Computed values

[r2SCAN+SOC] orthorhombic NiGe in Pnma: V/N = 13.3 Å³ per atom; vs experimental value: volume 13.40 Å³/atom (diffraction)